DFT results

As measured, YAlO3 (P63/mmc) has a volume of 12.34 Å³/atom (diffraction). According to HSE06+D3, hexagonal YAlO3 in P63/mmc has an average volume per atom of 11 Å³ per atom.
In the lab, Rh2O3 (R-3c) shows a band gap of 1.4 eV (I). According to HISS, alpha-Rh2O3 (at the r²SCAN equilibrium geometry) has a calculated bandgap energy of 3.7 eV.
Experimentally, LaVO4 (P21/c) has b = 7.281, c = 6.722 Å (monoclinic (monazite type), powder, P21/n setting, XRD reference data, on the paper's own axes). According to revPBE, monoclinic LaVO4 in P2_1/c, No. 14 has an a-axis lattice constant of 6.809 Å, a b lattice parameter of 7.396 Å, a c of 8.548 Å and a unit cell parameter beta of 125.36 deg.
In experiments on Li2CO3 (C2/c), the optical gap is 7.5 eV (roughly, between 7.1 and 7.6 eV by the onset's assumed shape, at 295 K, by reflection electron energy loss spectroscopy). At the vdW-DF-cx level, monoclinic Li2CO3 shows a calculated minimum direct band gap of 5.23 eV.
According to PBEsol, zinc-blende GaSb in F-43m, No. 216 has an average volume per atom of 29 Å³ per atom.
In experiments on Bi12SiO20 (I23), the volume is 15.63 Å³/atom (diffraction). At the r2SCAN+D3 level, sillenite-type Bi12SiO20 shows an average volume per atom of 16 Å³ per atom.
At the PBE level, tetragonal Tl2CdSnSe4 in I-42m, No. 121 shows a formation energy per atom of -0.5 eV atom⁻¹.
In the lab, Li2B4O7 (I41cd) shows an optical gap of 7.3 eV (absorption edge). According to HSE06+D3, tetragonal Li2B4O7 in I4_1cd, No. 110 has a calculated minimum direct band gap of 8.02 eV.
According to PBEsol, half-Heusler DyNiSb has a formation energy per atom of -1.0 eV atom⁻¹.
According to revPBE, 1T-PtS2 in P-3m1 (remark: it relaxed far from the starting structure; the highest of several in any direction) has a LO(Γ) frequency of 314 cm^-1.
At the r2SCAN+D4 level, chalcopyrite CdSiP2 shows an average volume per atom of 21 Å³ per atom.
In the lab, MgTe2O5 (Pbcn) shows a volume of 14.44 Å³/atom (295 K, diffraction). At the r2SCANh level, MgTe2O5 in Pbcn shows an average volume per atom of 14 Å³ per atom.
According to LC-ωPBE, FePS3 in C2/m (on the r2SCAN+rVV10 structure) has a calculated bandgap energy of 7.7 eV.
At the DD-r2SCANH with spin-orbit coupling level, SnP2S6 in R3 (on the r2SCAN+rVV10 structure) shows a calculated minimum direct band gap of 2.70 eV.
Measurements on Ag2CrO4 (Pnma) find a = 10.065, b = 7.013, c = 5.538 Å (powder X-ray diffraction, on the paper's own axes). According to vdW-DF3-opt2, orthorhombic Ag2CrO4 has an a-axis lattice constant of 9.972 Å, a b lattice parameter of 6.919 Å and a c of 5.551 Å.
According to OFR2, C15 TaCo2 in Fd-3m, No. 227 has a formation energy per atom of -0.2 eV atom⁻¹.
According to revPBE, hexagonal V2CAs in P6_3/mmc, No. 194 has a total magnetic moment per atom of 0.0 μB per atom.
In the lab, B4C (R-3m) shows a cohesive energy of 6.36 eV per atom (rhombohedral, atomization energy from thermochemical data at 298 K). According to r2SCAN, rhombohedral B4C in R-3m has a cohesive energy E_coh of 6.52 eV atom⁻¹.
Experimentally, OsAs2 (Pnnm) has a = 5.406, b = 6.175, c = 2.994 Å (298 K, diffraction, on the paper's own axes). According to B3LYP, omeiite (OsAs2) in Pnnm has an a-axis lattice constant of 5.467 Å, a b lattice parameter of 6.281 Å and a c of 3.087 Å.
In experiments on Eu3Sb4S9 (Pnma), a = 16.495, b = 4.031, c = 23.843 Å (diffraction, on the paper's own axes). According to RPBE, orthorhombic Eu3Sb4S9 in Pnma, No. 62 (remark: it relaxed far from the starting structure) has an a-axis lattice constant of 16.914 Å, a b lattice parameter of 4.079 Å and a c of 25.071 Å.
In the lab, Sb2Se3 (Pnma) shows a band gap of 1.2 eV (orthorhombic). According to HSE06 with spin-orbit coupling, orthorhombic Sb2Se3 in Pnma, No. 62 (after r2SCAN+rVV10 structural relaxation) has a calculated bandgap energy of 1.3 eV.
In experiments on MgB2 (P6/mmm), the formation enthalpy is -51.5 kJ/mol (calorimetry). At the r2SCANh level, hexagonal MgB2 shows a formation energy per atom of -0.2 eV atom⁻¹.
As measured, Ag8GeS6 (Pna21) has a band gap of 1.4 eV (single crystal). At the revPBE+D3 level, orthorhombic Ag8GeS6 in Pna2_1, No. 33 shows a calculated bandgap energy of 0.6 eV.
When ZnSnAs2 (I-42d) is measured, the Debye temperature is 271 K (from data near 4 K, thermal conductivity). At the B3LYP level, chalcopyrite ZnSnAs2 in I-42d shows a θ_D of 282 K.
In experiments on MgO (Fm-3m), the highest zone-centre phonon is 396 cm⁻¹ (rocksalt, single crystal, 300 K, infrared spectroscopic ellipsometry). At the vdW-DF3-opt2 level, cubic MgO in Fm-3m, No. 225 (remark: without LO-TO splitting) shows a highest phonon wavenumber at q = 0 (without LO–TO splitting) of 386 cm^-1.
In experiments on Ni3V2O8 (Cmce), the volume is 10.70 Å³/atom (diffraction). At the AM05 level, kagome-staircase Ni3V2O8 shows an average volume per atom of 10 Å³ per atom.
In the lab, Tl2SeO4 (Pnma) shows a volume of 18.91 Å³/atom (diffraction). At the RPBE level, β-K2SO4-type Tl2SeO4 (remark: it relaxed far from the starting structure) shows an average volume per atom of 28 Å³ per atom.
When MgSiO3 (R-3) is measured, the formation enthalpy is -1509 kJ/mol (akimotoite, 298 K). According to LDA, akimotoite (MgSiO3) in R-3 has a formation energy per atom of -3.1 eV atom⁻¹.
In experiments on Rb2In2(Te4O10)(TeO3)2 (P-1), the volume is 17.27 Å³/atom (298 K, diffraction). At the PBEsol level, triclinic Rb2In2(Te4O10)(TeO3)2 in P-1, No. 2 shows an average volume per atom of 17 Å³ per atom.
At the r2SCAN level, matlockite-type BiOI (remark: the highest of several in any direction) shows a LO(Γ) frequency of 492 cm^-1.
In the lab, NaI (Fm-3m) shows a bulk modulus of 14.5 GPa. At the PBEsol, Reuss's bound at 300 K, on the crystal relaxed again in that level, NaI in Fm-3m shows a bulk elastic modulus of 14 GPa.
In the lab, TbFeO3 (Pnma) shows a = 5.598, b = 7.642, c = 5.329 Å (powder XRD, on the paper's own axes). According to PBE+U, orthoferrite TbFeO3 has an a-axis lattice constant of 5.662 Å, a b lattice parameter of 7.720 Å and a c of 5.341 Å.